At the r²SCAN+D4 level, alpha-PtO2 (space group P-3m1) shows a theoretical energy band gap of 1.70 eV. Experiment gives PtO2 (P-3m1) a band gap of 1.8 eV (nanostructure, quoted from Jin et al.).
At the HSE06 hybrid DFT level, GeBrF₃ (space group I4mm) shows a theoretical energy band gap of 2.79 eV.
According to rev-vdW-DF2, Sn₂AsP (space group R3m) has a theoretical energy band gap of 0.00 eV.
At the r2SCAN meta-GGA level, Rb2OsRe2O12 (space group I41/a) shows a theoretical energy band gap of 2.62 eV.
According to GGA-PBEsol, YSnF (space group P4/nmm) has a theoretical energy band gap of 0.00 eV.
According to r2SCAN meta-GGA, ScFeSb (space group F-43m) has a theoretical energy band gap of 0.00 eV.
At the HSE06 hybrid DFT level, MgSnGeTe₃ (space group P3m1) shows a theoretical energy band gap of 0.30 eV.
At the HSE06 hybrid DFT level, MoO₃ (space group P2₁/c) shows a theoretical energy band gap of 3.12 eV. Experiment gives MoO3 (Pnma) a band gap of 2.9 eV (direct).
According to r2SCAN meta-GGA, Na3TmTl4 (space group Im-3m) (remark: 4f levels left out) has a theoretical energy band gap of 0.00 eV.
According to r2SCAN meta-GGA, KCu₃Te₂ (space group C2/m) has a theoretical energy band gap of 0.88 eV.
According to r2SCAN meta-GGA, rock-salt SrS (space group Fm-3m) has a theoretical energy band gap of 2.92 eV. Experiment gives it a band gap of 4.32 eV (an indirect gap, at an unstated temperature).
According to HSE06 hybrid DFT, Li₂CaO₂ (space group P3̄m1) has a theoretical energy band gap of 6.39 eV.
According to r²SCAN+rVV10, CdGaAlTe₄ (space group I4̄) has a theoretical energy band gap of 1.24 eV.
At the HSE06 hybrid DFT level, AlSi₃C₃N (space group C222₁) shows a theoretical energy band gap of 2.36 eV.
At the HSE06 hybrid DFT level, Y₂O₂(CN₂) (space group P6₃/mmc) shows a theoretical energy band gap of 5.18 eV.
At the r2SCAN meta-GGA level, BaVO₃F (space group Pnma) shows a theoretical energy band gap of 3.20 eV.